When a sheet of dithallium oxide in R-3m, No. 166 (1 layer) is calculated with HSE06 hybrid DFT, the computed band gap is 1.38 eV.
When a neutral Mo-on-S antisite (Mo_S) (site 3 of 4) in WMo3S8 in Pmm2, No. 25 (24-atom cell, from the pure elements) is calculated with r2SCAN+rVV10 (remark: doubtful: it includes the strain energy of another functional's geometry), the formation energy is 5.15 eV.
We ran r2SCAN+SOC on FeB-type HfSi in Pnma and found that its density of states within about 0.4 eV of the Fermi level is 0.244 states/eV per atom.
We ran MACE-MPA-0 (machine-learned potential) on the neutral In vacancy (V_In) in L12 Ag3In (32-atom cell, Ag-rich) and found that its formation energy is 0.72 eV.
We ran GGA-PBE on TaMoC2 in Imm2, No. 44 and found that its density of states within about 0.4 eV of the Fermi level is 0.526 states/eV per atom.
We ran GGA-PBE on the (11-20) surface plane of CdZnO2 in R3m, No. 160 (8.4 Å film) and found that its ionization energy is 5.66 eV.
When the (010) surface plane of AuGaO3 in Cc, No. 9 (6.3 Å film) is calculated with PBE+D3(BJ), the ionization energy is 6.55 eV.
When the neutral O vacancy (V_O) (next to 3 Mg and 3 Zn) in Mg2ZnO3 in P-3m1, No. 164 (24-atom cell) is calculated with HSE06@PBE, the computed widest gap near the Fermi level is 2.962 eV and the computed gap between filled and empty levels is 2.962 eV.
We ran r2SCAN meta-GGA on a sheet of BiSbOS2 (remark: doubtful) and found that its electron affinity is 2.95 eV.
We ran GGA-PBEsol on CaMn2Se4 in Fd-3m (remark: not the ground state) and found that its net magnetic moment is 1.14 μB/atom.
In experiments on bulk SrPtAs (P63/mmc), the band gap is 0 eV (a metal, no gap). We ran r2SCAN meta-GGA on the (11-20) surface plane of SrPtAs in P63/mmc, No. 194 (10.7 Å film) and found that its computed band gap is 0.00 eV.
In experiments on bulk BiSeI (Pnma), the band gap is 1.29 eV (powder, diffuse reflectance). We ran HSEsol on the (010) surface plane of bismuth selenide iodide in Pnma, No. 62 (8.4 Å film) and found that its computed band gap is 2.59 eV.
When In2PAs in P-4m2 is calculated with DFT-LDA, the lattice constant a is 4.185 Å and the lattice constant c is 11.80 Å.
When a neutral Ag interstitial (Ag_i) in ScAgGe in P31m, No. 157 (27-atom cell) is calculated with GGA-PBEsol, the density of states within about 0.4 eV of the Fermi level is 0.357 states/eV per atom.
We ran GGA-PBEsol on the (10-10) surface of ThRh2 in P63/mmc (16.2 Å film) and found that its work function is 3.45 eV.
We ran DFT-LDA on a Pb dopant on a Ga site (Pb_Ga) in wurtzite gallium monoarsenide (1 in 24) (remark: doubtful) and found that its net spin moment of the cell is 0.221 μB and its largest spin moment on one atom is 0.036 μB.
We ran GGA-PBE on ZrHf5C2N4 in C2/m, No. 12 and found that its computed band gap is 0.00 eV.
We ran GGA-PBEsol on Ag2In5 in C2/m and found that its formation energy is 0.04 eV/atom.
When a sheet of SnPtS4 in C2/m, No. 12 (1 layer) is calculated with rev-vdW-DF2, the formation energy is -0.44 eV/atom.
When the (11-20) surface plane of Pb2SeTe in R-3m, No. 166 (6.7 Å film) is calculated with DFT-LDA (remark: doubtful: it includes the strain energy of another functional's geometry), the surface energy is 0.69 J/m2.
We ran PBE+D3 on a sheet of BiSbTe3 in R3m, No. 160 (1 layer) and found that its ionization energy is 4.99 eV.
As measured, Si0.5Ge0.5 (alloy, amorphous) has an optical gap of 1.45 eV (film, hydrogenated a-Si,Ge:H, about 50 at.% Ge, glow discharge, Tauc plot). When SiGe in P21/m, No. 11 (under -1.2% of biaxial strain in the (001) plane ({110} on the underlying cubic axes)) is calculated with r2SCAN meta-GGA, the computed widest gap near the Fermi level is 0.571 eV and the computed gap between filled and empty levels is 0.571 eV.
We ran SevenNet-l3i5 (machine-learned potential) on the (100) surface plane of CoNiGeSi in P21, No. 4 (13.7 Å film) and found that its surface energy is 1.03 J/m2.
We ran r2SCAN meta-GGA on the (010) surface plane of BaNCSCl in P21/m, No. 11 (7.0 Å film) and found that its computed smallest direct gap is 4.370 eV.